C4H12Cl4Se2Te (P21/c): calculated and measured properties

Volume
- calculated, r²SCAN+rVV10: 14 Å³/atom
- measured: 14.16 Å³/atom (100 K, diffraction)